We ran evGW0@r²SCAN on YScO3 (Pnma) ([001] axis strained uniaxially by -2%) and found that its calculated band gap is 7.20 eV. Experiment gives YScO3 (phase not stated) a band gap of 5.8 eV (film, co-sputtered on Ge).
When LaMoSbO6 (P312) is calculated with PBE0, the calculated band gap is 2.40 eV.
When AgAlSe2 (P42/m) is calculated with r2SCAN, the calculated band gap is 2.84 eV. When AgAlSe2 (chalcopyrite, I-42d) is measured, the band gap is 2.55 eV.
When AlGaP2Te4Se4 (P1) ([100] axis strained uniaxially by -0.5%) is calculated with HSE06, the calculated band gap is 1.45 eV.
We ran HSE06 on Hf2Ge (I4/mcm) ((110) plane strained biaxially by +0.8%) and found that its calculated band gap is 0.00 eV. Measurements on unstrained Hf2Ge (I4/mcm) find a band gap of 0 eV (metallic, no gap).
When IrAlCoCu (P3m1) is calculated with revTPSS, the calculated band gap is 0.00 eV.
When CdBe4S3Te2 (Imm2) is calculated with HSE06, the calculated band gap is 1.59 eV.
We ran HSEsol on VPdAu (Pmmm) ([001] axis strained uniaxially by +2%) and found that its calculated band gap is 0.00 eV.
When AuPbBi (P3m1) ((0001) plane strained biaxially by +1%) is calculated with HSE06, the calculated band gap is 0.00 eV.
When Cd6S5Se (R3m) (at 1 GPa) is calculated with PBEsol, the calculated band gap is 0.68 eV.
When SiGe (P-4m2) ((100) plane strained biaxially by +0.5%) is calculated with GFN1-xTB (tight binding) (remark: doubtful: the gap is so narrow that the bands may be crossed or inverted), the calculated band gap is 0.09 eV. In the lab, Si0.5Ge0.5 (alloy, amorphous) shows an optical gap of 1.43 eV (film, hydrogenated a-Si,Ge:H, about 50 at.% Ge, magnetron sputtered, Tauc plot).
We ran PBEsol on Co2Pt2Rh3 (R3m) and found that its calculated band gap is 0.00 eV.
We ran PBEsol on TaMnNi5Rh (Pmmm) ([010] axis strained uniaxially by -1.6%) and found that its calculated band gap is 0.00 eV.
When Mo2CrTiN4 (P-3m1) is calculated with HSE12s, the calculated band gap is 0.00 eV.
We ran HSE06 on Ba2ZnAl (Imm2) ((100) plane strained biaxially by -2.25%) and found that its calculated band gap is 0.00 eV.
We ran HSE06 on Al2GeSe (I-42d) (at 4 GPa) and found that its calculated band gap is 1.72 eV.